Computed values

crystal  symmetry  case  functional  remark  result  observed
Sr2MgS3  P-3m1, #164  neutral Cu interstitial defect (Cu_i), 24 atoms/cell  DD-RSH-CAM  -  calculated widest gap near the Fermi level 3.346 eV; calculated gap between filled and empty levels 0.000 eV  -
orthorhombic LaGaO3  Pnma, #62  substitutional S impurity at the O site (S_O) (site 2 of 2), 1 in every 24 substituted  HISS  -  calculated widest gap near the Fermi level 5.499 eV; calculated gap between filled and empty levels 5.499 eV  undoped LaGaO3 (Pnma): band gap 4.4 eV
cubic perovskite SrSiO3  -  -  HSE12s  -  calculated widest gap near the Fermi level 5.141 eV; calculated gap between filled and empty levels 5.141 eV  -
fergusonite YTaO4  C2/c, #15  substitutional Fe impurity at the Ta site (Fe_Ta), 1 in every 4 substituted  HSE06  -  calculated widest gap near the Fermi level 2.465 eV; calculated gap between filled and empty levels 2.465 eV; net spin moment of the cell 3 μB; largest spin moment on one atom 2.536 μB  undoped YTaO4 (C2/c): optical gap 5.0 eV (single crystal, absorption edge from Tauc plots of polarized transmittance)
PdF4  I4_1md, #109  substitutional Au impurity at the Pd site (Au_Pd), 1 in every 8 substituted  WC  -  calculated widest gap near the Fermi level 0.382 eV; calculated gap between filled and empty levels 0.382 eV  -
β-GaSe  -  substitutional Te impurity at the Se site (Te_Se), 1 in every 16 substituted  HSE06+D3(BJ)  -  calculated widest gap near the Fermi level 1.808 eV; calculated gap between filled and empty levels 1.808 eV  undoped GaSe (P63/mmc): band gap 2.0 eV
MgPbBr4  P2/m  -  DD-r²SCANH  -  calculated widest gap near the Fermi level 4.723 eV; calculated gap between filled and empty levels 4.723 eV  -
SnGeO3  P2_1/c, #14  substitutional Si impurity at the Ge site (Si_Ge), 1 in every 8 substituted  rVV10  -  calculated widest gap near the Fermi level 1.778 eV; calculated gap between filled and empty levels 1.778 eV  -
BeHg3Te4  Amm2  Ag substituting for Hg (site 2 of 2), 1 in 12  r2SCAN  -  calculated widest gap near the Fermi level 0.236 eV; calculated gap between filled and empty levels 0.000 eV  -
RbNaSe  P4/nmm, #129  neutral O interstitial defect (O_i), 24 atoms/cell  LAK  -  calculated widest gap near the Fermi level 2.773 eV; calculated gap between filled and empty levels 2.773 eV  -
Cd2Zn5S5Se2  R3m, #160  substitutional Sb impurity at the Se site (Sb_Se) (next to 1 Cd and 3 Zn), dopant: Sb, 12.5%  HSE06  doubtful: a missing or small moment may come from starting with too little spin, or none  calculated widest gap near the Fermi level 1.215 eV; calculated gap between filled and empty levels 0.000 eV; net spin moment of the cell 0.000 μB; largest spin moment on one atom 0.000 μB  -
AlNbO4  C2/c, #15  neutral Nb vacancy (V_Nb), 24 atoms/cell  HSE12s  doubtful  calculated widest gap near the Fermi level 1.087 eV  -
InGa6P2As5  Cm, #8  neutral antisite Ga on the P sublattice (Ga_P) (next to 2 Ga and 2 In), 28 atoms/cell  HSE06  -  calculated widest gap near the Fermi level 0.334 eV; calculated gap between filled and empty levels 0.000 eV  -
Ba2LaTaO6  R-3  -  WC  -  calculated widest gap near the Fermi level 3.616 eV; calculated gap between filled and empty levels 3.616 eV  -
Rb2Sb2Al2O7  P-3m1, #164  substitutional F impurity at the O site (F_O) (5-fold site), 1 in every 14 substituted  HSE06  -  calculated widest gap near the Fermi level 1.861 eV; calculated gap between filled and empty levels 1.565 eV; net spin moment of the cell 1 μB  -
Mg2HgZn3S6  Cm  neutral S vacancy (next to 1 Hg, 2 Mg and 1 Zn), 36-atom cell  HSE06  -  calculated widest gap near the Fermi level 3.094 eV; calculated gap between filled and empty levels 3.094 eV  -
ordered AlP0.875As0.125  Pm, #6  substitutional Zn impurity at the Al site (Zn_Al) (site 7 of 8), 1 in every 32 substituted  optPBE-vdW  -  calculated widest gap near the Fermi level 1.548 eV; calculated gap between filled and empty levels 0.000 eV  -
RbCaF3  P4/mbm  Cs substituting for Rb, 1 in 6  HSE06  -  calculated widest gap near the Fermi level 8.802 eV; calculated gap between filled and empty levels 8.802 eV  undoped RbCaF3 (Pm-3m): band gap 10.9 eV
SbSe11Cl6  Cm, #8  pair in the far arrangement  HSE06+D3(BJ)  doubtful: the cells may differ in a second way, such as a distortion that only some of them made, so their differences needn't come from the stated change  calculated widest gap near the Fermi level 0.996 eV; calculated gap between filled and empty levels 0.996 eV  -
Ag2ZnSnS4  I-42m, #121  substitutional Si impurity at the Sn site (Si_Sn), 1 in every 4 substituted  HSE06  -  calculated widest gap near the Fermi level 1.625 eV; calculated gap between filled and empty levels 1.625 eV  -
ZrSn4S7Se3  P3m1, #156  neutral antisite Se on the Sn sublattice (Se_Sn) (site 1 of 4), 45 atoms/cell  rVV10  -  calculated widest gap near the Fermi level 0.579 eV; calculated gap between filled and empty levels 0.579 eV  -
Cd2Zn4S5Se  Cm, #8  neutral antisite Zn on the Cd sublattice (Zn_Cd) (next to 4 S), 36 atoms/cell  MN15  -  calculated widest gap near the Fermi level 3.630 eV; calculated gap between filled and empty levels 3.630 eV  -
NaNbS6  Cc, #9  substitutional Cl impurity at the S site (Cl_S) (site 1 of 6), 1 in every 24 substituted  r2SCAN  doubtful  calculated widest gap near the Fermi level 0.886 eV  -
GeSiN2O  Pmm2, #25  -  SCAN  -  calculated widest gap near the Fermi level 4.170 eV; calculated gap between filled and empty levels 4.170 eV  -
Hf3ZrS7Se  Pm  -  DD-RSH-CAM  -  calculated widest gap near the Fermi level 1.721 eV; calculated gap between filled and empty levels 1.721 eV  -
In7Te10  R32, #155  -  DD-r²SCANH  -  calculated widest gap near the Fermi level 1.979 eV; calculated gap between filled and empty levels 1.979 eV  -
Na2AgCl3  I4/mmm, #139  neutral Na vacancy (V_Na), 30 atoms/cell  HSE06  doubtful: a hybrid seldom loses a moment, so this one has probably kept a false state from its start  calculated widest gap near the Fermi level 3.811 eV; calculated gap between filled and empty levels 0.000 eV; net spin moment of the cell 0.000 μB; largest spin moment on one atom 0.000 μB  -
InPS2Se2  P1, #1  substitutional Ga impurity at the In site (Ga_In), 1 in every 6 substituted  DD-r²SCANH  -  calculated widest gap near the Fermi level 3.358 eV; calculated gap between filled and empty levels 3.358 eV  -
Cd2Zn3O5  Imm2  La substituting for Cd, 1 in 6  PBEsol  -  calculated widest gap near the Fermi level 0.267 eV; calculated gap between filled and empty levels 0.000 eV  Cd0.4Zn0.6O (alloy, wurtzite, P63mc): optical gap 2.95 eV (direct, electrodeposited polycrystalline film, optical transmission)
Fr3K2AgSb2  R-3m, #166  neutral antisite Sb on the Ag sublattice (Sb_Ag), 32 atoms/cell  r2SCAN  -  calculated widest gap near the Fermi level 0.412 eV; calculated gap between filled and empty levels 0.000 eV  -
gahnite (ZnAl2O4)  -  -  LDA  -  calculated widest gap near the Fermi level 4.030 eV; calculated gap between filled and empty levels 4.030 eV  -
cubic In2O3  -  -  HSE06  -  calculated widest gap near the Fermi level 2.632 eV; calculated gap between filled and empty levels 2.632 eV  band gap 2.7 eV